Simulation summary

an independent-particle absorption spectrum (r2SCAN+rVV10, shifted to HSE06's gap) predicts that K5LiIn2NHS5 [P1] (gap: HSE06, wavelength: 589, thickness: 500) has a computed offset of the absorption edge above Eg of 0.13 eV, an optical constant n at 589 nm of 2.00 and a birefringence (λ = 589 nm) of 0.056. DFT-r2SCAN gives Zn₂ScGaO₅ [P6₃/mmc] a computed Eg (direct) of 2.61 eV. r2SCAN+rVV10 predicts that BiSe₂ [P3̄m1] has a magnetic moment per atom of 0.0 Bohr magnetons per atom. r2SCAN+rVV10 gives Nb₅Hg₂Te₂ [I4/mmm] an enthalpy of formation of -0.2 eV per atom. DFT (LDA) predicts that the (100) face of NbPt₇B [P4/mcc] has a work function φ of 5.6 eV. the study of a defect in HSE06 (with r2SCAN's lattice and size correction) gives an O vacancy (V_O) in Ba₂Sn₃O₈ [C2/m] a depth of the defect donor level from the conduction band edge (HSE06 hybrid functional) of 1.47 eV and a depth of the deepest anion vacancy level from the nearest band edge (HSE06) of 1.47 eV. DFT-r2SCAN gives KTa(BO₃)₂ [R3̄] a mean atomic volume of 13 Å3/atom. DFT-r2SCAN gives the (101̄1) face of HfCo₃B₂ [P6/mmm] (without spin polarization) a work function φ of 4.7 eV. r2SCAN+rVV10 predicts that Cs₂Ta₂Te₃S₃ [Cm] has an enthalpy of formation of -0.9 eV per atom. r2SCAN+U+rVV10 predicts that Co₆O₇ [C2/m] has an enthalpy of formation of -1.1 eV per atom. DFT-r2SCAN predicts that NiCu₈P₃ [P6₃] has an enthalpy of formation of -0.1 eV per atom. DFT-r2SCAN gives Co3O4 [Fd-3m] a mean atomic volume of 9 Å3/atom. In experiments on it, the volume is 9.43 Å³/atom (296 K, diffraction). r2SCAN+rVV10 predicts that Rb₂Ga₇Te [R3̄m] has a magnetic moment per atom of 0.0 Bohr magnetons per atom. r2SCAN+rVV10, against HSE06's band edges predicts that Ca on K's site in K3Au3Br8 [C2/c] has a trap depth of the deepest defect level, relative to the nearest band edge of 0.36 eV and a dopant donor ionisation energy from the conduction-band edge of 0.46 eV. r2SCAN+U+rVV10 predicts that LuWO4 [P2/c] has a crystallographic density Dx of 10.04 g/cc and a formation energy with respect to competing phases of 8 meV/atom. r2SCAN+rVV10 predicts that a neutral Te vacancy (V_Te) in Sr₅As₂Te₂ [Cmcm] has a total magnetic moment difference (cell with one vacancy minus perfect cell) of 0.00 μB.